Sn₆Au₃Ni₂Pd [P3̄m1] / HSEsol / calculated band gap 0.00 eV
VTiC [I4̄m2], (100) surface, 8.2 Å thick film / DFT (PBEsol) / density of states within about 0.2 eV of the Fermi level 0.697 states/eV per atom
Al₂FeLaO₆ [R3], neutral Fe-on-Al antisite defect (FeAl) (site 2 of 2), supercell size: 40 atoms, reference: pure elements / DFT (PBEsol) (remark: not the ground state) / formation energy 5.12 eV
ordered ZnSe₀.₃₇₅Te₀.₆₂₅ [Cm] / SevenNet-l3i5 (machine-learned potential) / shear modulus (Hill average) 19.47 GPa / Young's modulus (Hill average) 51.42 GPa / Poisson's ratio (Hill average) 0.321
NbZr₄CN₄ [R3̄m], neutral C-on-N antisite defect (CN) (next to 6 Zr), supercell size: 30 atoms, reference: pure elements / DFT (r2SCAN) / formation energy 1.62 eV
AuCo₂S₄ [I4₁/amd] / OFR2 / density of states within about 0.4 eV of the Fermi level 0.465 states/eV per atom
MgCaGe [P4/nmm], (001) surface, 14.6 Å thick film / DFT (r2SCAN) / ionization energy 2.14 eV
ordered W₀.₅Mo₀.₅Se₂ [R3m], I on the Se site (ISe) (site 4 of 4), 1 out of 16 / rev-vdW-DF2 / calculated widest gap near the Fermi level 0.582 eV / calculated gap between filled and empty levels 0.000 eV; vs measured: W0.5Mo0.5Se2 (monolayer, P63/mmc): optical gap = 1.57 eV (monolayer, 300 K, photoluminescence)
MoWSeTe₃, 2D form / WC (remark: doubtful) / electron affinity 4.02 eV
BiScS₃ [P2₁/m], (100) surface, 12.2 Å thick film / HISS+SOC / ionization energy 7.66 eV
Co₂La₄Mg₃ [P2/m] / SevenNet-l3i5 (machine-learned potential) / volume 27.0 Å³ per atom
Co₂SrP₄ [I4/mmm] / SG4 / density of states within about 0.4 eV of the Fermi level 0.537 states/eV per atom
Mg₂Pb₃Se₂Te₃ [Immm] / DFT (r2SCAN) / volume 29.5 Å³ per atom
magnesium metagermanate ilmenite, Lu on the Mg site (LuMg), 1 out of 8 / AM05 (remark: doubtful: it includes the strain energy of another functional's geometry) / substitution energy 0.54 eV
Al₂CuNiRu₂ [P4mm], neutral Ni-on-Al antisite defect (NiAl) (8-fold site), 24-atom simulation cell / DFT (r2SCAN) / density of states within about 0.4 eV of the Fermi level 0.841 states/eV per atom
niobium(IV) chloride [C2/m] / rev-vdW-DF2 / volume 24.1 Å³ per atom; vs measured: volume = 24.57 Å³/atom (diffraction)
Cd₃PbSe₂Te₂ [Cm], As on the Te site (AsTe) (next to 4 Cd), 1 out of 8 / DD-PBE0 / calculated gap between filled and empty levels 0.000 eV
Al₆Ag₃TaTi₂ [I4mm], neutral Ta-on-Ag antisite defect (TaAg) (next to 6 Ag, 2 Al and 4 Ti), supercell size: 48 atoms, reference: pure elements / DFT (r2SCAN) / formation energy 0.86 eV
AlN [P42/mnm], Ga substituting for Al, 1 in 32 / evGW@r2SCAN / calculated widest gap near the Fermi level 5.993 eV / calculated gap between filled and empty levels 5.993 eV; vs measured: undoped AlN (phase not stated): band gap = 6.2 eV (298 K, second group's measurement, ±0.1 eV, optical absorption)
AlCu₂Ag [P4mm], (110) surface, 4.3 Å thick film / hybrid DFT (HSE06) / density of states within about 0.2 eV of the Fermi level 0.441 states/eV per atom
face-centered cubic palladium, substitutional Ta impurity (TaPd), Ta doping level: 3.7% / r2SCAN+D3(BJ)-ATM / density of states within about 0.4 eV of the Fermi level 1.353 states/eV per atom
ZnCs₄As₂ [R3̄m] / HISS+SOC / electron effective mass 0.28 electron masses
Ga2AlAs3 [C2] / DFT (r2SCAN) / formation energy -0.51 eV per atom
Sn₂Pd₄CaSr [P6̄m2], Ba on the Ca site (BaCa), 1 out of 4 / DFT (r2SCAN) / lattice constant a 4.599 Å / lattice constant c 10.20 Å / mean distance from the doped site to its 14 nearest neighbours 3.460 Å / change in volume per atom 4.591 %